Computed values

Formula; Space group; Case; expt.; Theory; Remark; Result
cubic ordered IrAl₀.₂₅Ga₀.₇₅; Im3̄m; -; -; PET-OMAD-S (machine-learned potential); -; "polycrystalline transverse sound velocity 2.284 km/s; elastic Debye temperature θD 319.5 K"
t-ZrO₂; -; Sb atom occupying a Zr lattice site (Sb_{Zr}), on 1 of 8 sublattice sites; -; PBEsol; -; "net magnetic moment of the simulation cell (spin only) 1 μB; maximum site-projected spin moment 0.231 μB"
monoclinic ordered Hf₀.₅Ti₀.₅O₂ (0 0 1); P2/c; slab thickness = 10.1 Å; -; r2SCAN; doubtful: it includes the strain energy of another functional's geometry; surface energy γ 1.25 J/m^2
cubic In₂Cu; Fm3̄m; neutral In vacancy (V_{In}), 24 atoms/cell; -; PBEsol; -; "average outward displacement of the defect's nearest neighbors 0.044 Å; greatest distance moved by any host atom 0.103 Å"
CuPt-ordered InP₀.₅As₀.₅; -; neutral H interstitial defect (Hᵢ), 28-atom cell, chemical potentials of the pure elements; -; PBE+D3; doubtful: it includes the strain energy of another functional's geometry; defect formation enthalpy ΔHf 1.33 eV
ordered HfS₀.₇₅Te₀.₇₅Se₀.₅; -; 2D sheet; -; PBEsol; -; work function φ 5.03 eV
monoclinic GaAl₂N₃; Cm; Sc atom occupying an Al lattice site (Sc_{Al}) (site 2 of 4), on 1 of 12 sublattice sites; GaAl2N3 (alloy, P63mc): band gap = 4.87 eV (film, optical transmittance and reflectance); mBJ; -; "theoretical largest energy gap near the Fermi level 4.352 eV; theoretical energy separation between the highest filled and lowest empty states 4.352 eV"
orthorhombic MgCd₂Te₃ (0 1 0); Imm2; slab thickness = 13.7 Å; -; PBEsol; -; E_vac − E_CBM 3.96 eV
rhombohedral ScCl₃; R3̄; 2D sheet, thickness of 3 layers; -; PBE+D3(BJ); -; theoretical minimum direct band gap 3.819 eV
Mo (1 1 0); -; slab thickness = 19.9 Å; bulk Mo (Im-3m): band gap = 0 eV (a metal, no gap); r2SCAN; -; theoretical band gap Eg 0.00 eV
orthorhombic ordered PbS₀.₂₅Se₀.₅Te₀.₂₅; Pmmm; -; -; LAK; -; hole effective mass (harmonic mean over directions) 0.157 m_0
tetragonal RhO₂; P4₂/mnm; neutral B interstitial defect (Bᵢ), O-rich case, periodic cell with 24 atoms; -; AM05; doubtful: it includes the strain energy of another functional's geometry; defect formation enthalpy ΔHf -2.42 eV
hexagonal ZnS (112̄0); -; slab thickness = 7.6 Å; ZnS (phase not stated): ionisation energy = 7.5 eV; PBE+D3; -; IP 6.24 eV
alpha-PbO2-type GeO₂; -; neutral Ge vacancy (V_{Ge}), O-rich case, periodic cell with 24 atoms; -; SevenNet-0 (machine-learned potential); -; defect formation enthalpy ΔHf 6.20 eV
tetragonal Li₂CaGeO₄ (1 0 0); I4̄2m; slab thickness = 12.8 Å; -; HSE06@PBE; -; theoretical minimum direct band gap 5.337 eV
InLiO; P4/mmm; -; -; PBEsol; doubtful: it includes the strain energy of another functional's geometry; formation energy from the elements -1.13 eV per atom
Ga₆Te₃SeS₂; -; 2D sheet; -; HSE06; doubtful; IP 5.37 eV
hexagonal WSiC₂; P6₃mc; neutral C vacancy (V_{C}) (3-fold site), 32-atom cell, chemical potentials of the pure elements; -; MACE-MPA-0 (machine-learned potential); -; defect formation enthalpy ΔHf 1.28 eV
cubic RbSn₄P₃O₁₂; F4̄3c; -; -; LAK; -; theoretical band gap Eg 4.03 eV
Na5Cd2As3; I4/mmm; -; -; rev-vdW-DF2; doubtful: the cell isn't fully relaxed; near-Fermi-level density of states (DOS, window half-width ≈ 0.4 eV) 0.126 states/eV per atom
hexagonal NbP; P6̄m2; -; -; r2SCAN; -; "near-Fermi-level density of states (DOS, window half-width ≈ 0.2 eV) 0.207 states/eV per atom; ⟨vF⟩ 3.459 10⁵ m/s"
VCl₃; -; Mg atom occupying a vanadium lattice site (Mg_{V}) in a sheet, with 12.5% magnesium; -; PBE; -; "net magnetic moment of the simulation cell (spin only) 13 μB; maximum site-projected spin moment 1.775 μB"
orthorhombic LiCa₂Mg₂B₃N₆; Fmmm; -; -; LDA; -; average electron effective mass 0.39 m_0
1T-Nb₂CS₂; -; 2D sheet, thickness of 2 layers; -; LDA; -; near-Fermi-level density of states (DOS, window half-width ≈ 0.2 eV) 0.282 states/eV per atom
B2 NiAl; Pm-3m; (110) surface, 12.3 Å film; work function = 4.81 eV (CsCl structure (B2), (110) face, photoemission low-energy cutoff); PBE; -; work function φ 4.78 eV
rhombohedral NaScSTe; R3m; -; -; PBE; -; elastic Debye temperature θD 293.3 K
monoclinic LaYO₃ (0 1 0); C2/m; slab thickness = 5.7 Å; -; PBE; -; E_vac − E_CBM 1.35 eV
orthorhombic FeNiB₂ (1 0 0); Pmn2₁; slab thickness = 7.7 Å; -; PBEsol; doubtful; near-Fermi-level density of states (DOS, window half-width ≈ 0.2 eV) 0.460 states/eV per atom
tetragonal Co₂PtPdSi₂; P4̄m2; Au atom occupying a Pd lattice site (Au_{Pd}), on 1 of 4 sublattice sites; -; PET-OMat-S (machine-learned potential); -; ΔE_sub 0.92 eV
tetragonal RbInS₂ (1 1 0); I4̄2d; slab thickness = 7.8 Å; -; PBEsol; -; E_vac − E_CBM 2.77 eV
NiCu; Pm-3m; -; -; optB88-vdW; doubtful; "near-Fermi-level density of states (DOS, window half-width ≈ 0.2 eV) 1.250 states/eV per atom; spin polarization ratio near the Fermi energy -42.33 %"
Y2Sc4In2CN7; Fdd2; far pair; -; AM05; doubtful: the moment doesn't fit the electron count, so bands are partly filled on this k-mesh; "theoretical largest energy gap near the Fermi level 0.224 eV; theoretical energy separation between the highest filled and lowest empty states 0.000 eV"